compound  symmetry  system  method  result  experiment
orthorhombic Ag<sub>2</sub>CdSiS<sub>4</sub>  Pmn2<sub>1</sub>, No. 31  Cd-site Sb, 1 of 4 replaced  hybrid DFT (HSE06)  calculated widest gap near the Fermi level 1.262 eV; calculated gap between filled and empty levels 1.262 eV; net spin moment of the cell 1 μB; largest spin moment on one atom 0.319 μB  undoped Ag2CdSiS4 (Pmn21): band gap = 2.56 eV (powder, diffuse reflectance)
rhombohedral Zn<sub>7</sub>S<sub>2</sub>Te<sub>5</sub>  R3m, No. 160  -  hybrid DFT (HSE06)  calculated widest gap near the Fermi level 1.312 eV; calculated gap between filled and empty levels 1.312 eV  -
HfGe3O8  C2/m  neutral O vacancy (site 3 of 3), 36-atom cell  hybrid DFT (HSE06)  calculated widest gap near the Fermi level 2.997 eV; calculated gap between filled and empty levels 2.997 eV  -
monoclinic ordered In<sub>0.25</sub>Al<sub>0.75</sub>N  P2<sub>1</sub>, No. 4  -  GW (G₀W₀@r2SCAN)  calculated widest gap near the Fermi level 4.007 eV; calculated gap between filled and empty levels 4.007 eV  -
CoVO4  Cmcm  Se substituting for O (2-fold site), 1 in 24  evGW0@r2SCAN  calculated widest gap near the Fermi level 1.976 eV; calculated gap between filled and empty levels 1.976 eV  -
orthorhombic Pb<sub>3</sub>CdTe<sub>4</sub>  Cmmm, No. 65  Pb-site Ag (site 2 of 2), 1 of 12 replaced  hybrid DFT (HSE06)  calculated widest gap near the Fermi level 0.330 eV; calculated gap between filled and empty levels 0.000 eV  -
orthorhombic ZrO<sub>2</sub>  Pca2<sub>1</sub>, No. 29  -  hybrid DFT (HSE06)  calculated widest gap near the Fermi level 5.545 eV; calculated gap between filled and empty levels 5.545 eV  ZrO2 (phase not stated): band gap = 5.8 eV (indirect)
chalcopyrite AgInS<sub>2</sub>  I-42d, No. 122  -  DD-RSH-CAM  calculated widest gap near the Fermi level 1.858 eV; calculated gap between filled and empty levels 1.858 eV  band gap = 1.9 eV (chalcopyrite, 298 K, low-temperature form)